Simulation summary

AuAgIn in I4mm, neutral Ag vacancy, 27-atom cell
functional: HSE06
density of states within about 0.4 eV of the Fermi level: 0.293 states/eV per atom

Ti5In2Bi (100) in #139, t_film = 4.2 Å
functional: r2SCAN+rVV10
work function: 4.12 eV

Ti6Al2P in #189, neutral missing titanium atom (13-fold site), 54-atom supercell
functional: r2SCAN
remark: doubtful: the result may have an error that comes from the set-up or the analysis
mean outward shift of the defect site's first shell of neighbours: -0.055 Å

AgAlS2 (010) in #33, t_film = 3.9 Å
functional: mBEEF
remark: doubtful: it includes the strain energy of another functional's geometry
surface energy: 0.39 J/m²

ZrRhSn in #190, silver-for-rhodium substitution (9-fold site), 1 out of 12
functional: optB88-vdW
remark: doubtful: it includes the strain energy of another functional's geometry
substitution energy: 2.16 eV

Pd2Ni in #139
functional: WC
net magnetic moment: 0.49 μB per atom

triclinic CuWO4 in #2
functional: GAM
remark: not the ground state
calculated widest gap near the Fermi level: 1.575 eV
calculated gap between filled and empty levels: 0.000 eV
observed: band gap = 2.3 eV (triclinic, wolframite-related, 300 K, optical absorption)

Mg2Cd2S3Te in P3m1, (11-20) surface, 10.5 Å film
functional: HSE06
surface energy: 0.30 J/m²

YScGa2N4 in P2/m
functional: DD-r2SCANH
calculated widest gap near the Fermi level: 2.680 eV
calculated gap between filled and empty levels: 2.680 eV

ordered Hf0.5Ti0.5VSe4 in #12, two-dimensional crystal, 1L
functional: r2SCAN
work function: 5.70 eV

In3Ga3As2Sb4 in #8, neutral missing arsenic atom (next to 3 Ga and 1 In), 36-atom simulation cell, with respect to the elemental phases
functional: SevenNet-0 (machine-learned potential)
formation energy: 1.45 eV

KLuO2 (11-20) in #194, t_film = 6.7 Å
functional: HSE06
electron affinity: 0.86 eV